[DFT (PBE)] Sb4SeTe5(010) (Cm), film thickness 8.5 Å: calculated band gap = 0.93 eV
[PET-OMat-S (machine-learned potential)] Mg2ZnO3 (P2/m), Li substituting for Zn, 1 in 8: substitution energy = -1.08 eV
[r2SCAN meta-GGA] LiBSiO4 (I-4), substitutional nickel impurity at the boron site, 1 of 5 replaced: lattice constant a = 4.421 Å, lattice constant c = 7.066 Å, mean distance from the doped site to its 4 nearest neighbours = 1.809 Å, change in volume per atom = 4.891 %
[r2SCAN meta-GGA] ScInAlBP4 (Cm): shear modulus (Hill average) = 42.83 GPa, Young's modulus (Hill average) = 107.3 GPa, highest zone-centre vibration of the computed cell = 644.4 cm⁻¹, Poisson's ratio (Hill average) = 0.253, longitudinal speed of sound in a polycrystal = 6.050 km/s, transverse speed of sound in a polycrystal = 3.478 km/s
[PW91] Mg2TiSiO6 (Cm), neutral missing magnesium atom (6-fold site), supercell size: 30 atoms (remark: doubtful: the moment doesn't fit the electron count, so bands are partly filled on this k-mesh): net spin moment of the cell = 0.922 μB, largest spin moment on one atom = 0.324 μB
[RPBE] CoNiGeSi (P21/m), (010) surface, 9.7 Å film (remark: doubtful: it includes the strain energy of another functional's geometry): surface energy = 1.70 J/m²
[DFT-LDA] VRu2IrO8 (Pm): volume = 10.0 Å³ per atom
[r2SCAN meta-GGA] In2Ga2PSb3 (R3m): density of states within about 0.4 eV of the Fermi level = 0.075 states/eV per atom
[MACE-MPA-0+D3(BJ) (machine-learned potential)] Hf3ZrP4I4 (P3m1): formation energy = -0.94 eV per atom
[DFT-LDA] GeBi2Te4 (R-3m), 2D sheet, N = 2 layers: electron affinity = 4.36 eV
[DFT (PBE)] C49 HfSi2 (Cmcm), (001) surface, 5.5 Å film: work function = 4.12 eV [lab value: HfSi2 (Cmcm): work function 4.51 eV (298 K)]
[DFT (PBE)] InGaNSb (P3m1): density of states within about 0.2 eV of the Fermi level = 0.216 states/eV per atom, mean Fermi velocity = 4.073 10⁵ m/s
[DFT-LDA] In2BrI(010) (Amm2), film thickness 7.0 Å: electron affinity = 3.95 eV
[DFT (PBE)] CoFe7N2 (P4/mmm): lattice constant a = 3.773 Å, lattice constant c = 7.558 Å, density = 7.373 g/cm³, mean distance to the nearest neighbour = 2.041 Å, mean distance from Co to its 12 nearest neighbours = 2.650 Å
[DFT (PBEsol)] Hg3Mg3Se4S2 (Cm): density = 5.544 g/cm³, mean distance to the nearest neighbour = 2.523 Å, lattice constant a = 7.318 Å, lattice constant b = 12.68 Å, lattice constant c = 6.807 Å, β of the conventional cell = 90.01 °
[r2SCAN meta-GGA] Zr3TiSi4 (Pm), substitutional indium impurity at the silicon site (site 2 of 4), 1 of 16 replaced: substitution energy = 1.81 eV
[MACE-MPA-0 (machine-learned potential)] ZrSiN2O (Cm): elastic Debye temperature = 501.7 K
[DFT (PBE)] SnSiGe2 (R3m): volume = 25.8 Å³ per atom
[HSE06 hybrid DFT] TiNbO4 (Cmmm): calculated band gap = 0.00 eV
[DFT (PBE)] zinc-blende ZnS(110), film thickness 7.7 Å: ionization potential = 6.09 eV [lab value: ionisation energy 7.5 eV ((110) face, photoemission)]
[TPSS] GeCSi4 (C222_1): hole mass (harmonic mean over directions) = 0.363 m_e
[DFT (PBEsol)] NiAg2Cu3(100) (C2/m), film thickness 11.9 Å: calculated band gap = 0.00 eV
[HSE06@PBE] SnGe3S2Se2 (Pm), 2D sheet, N = 2 layers: calculated smallest direct gap = 1.714 eV
[r2SCAN+rVV10] AgCuAl(100) (Imm2), film thickness 7.6 Å (remark: doubtful: it includes the strain energy of another functional's geometry): surface energy = 1.65 J/m²
[DFT (PBE)] Na5ReO6 (C2/m), neutral missing sodium atom (site 3 of 3), supercell size: 36 atoms: net spin moment of the cell = 1 μB, largest spin moment on one atom = 0.163 μB
[PBE+D3] Al3PAs2 (I-4m2), (100) surface, 9.9 Å film (remark: doubtful: it includes the strain energy of another functional's geometry): surface energy = 0.95 J/m²
[DFT (PBE)] AuIn2(100) (P4/nmm), film thickness 7.1 Å: surface energy = 0.35 J/m²
[DFT (PBE)] Ni2GeSi(100) (Pmn2_1), film thickness 10.2 Å: work function = 4.67 eV
[r2SCAN meta-GGA] HgGeSb2 (R3m), substitutional tin impurity at the antimony site (next to 3 Ge and 1 Hg), 1 of 14 replaced: density of states within about 0.4 eV of the Fermi level = 0.303 states/eV per atom
[DFT (PBEsol)] Ga3PAs2 (Imm2), neutral arsenic-on-gallium antisite defect (next to 2 As and 2 P), supercell size: 30 atoms: mean outward shift of the defect site's first shell of neighbours = 0.134 Å, largest shift of a host atom = 0.200 Å
[DFT (PBE)] indium bismuthide (InBi) (F-43m), (110) face, film thickness 4.8 Å: electron affinity = 3.67 eV
[PW91] rock-salt ScN (Fm-3m), (001) surface, 9.0 Å film: ionization potential = 3.28 eV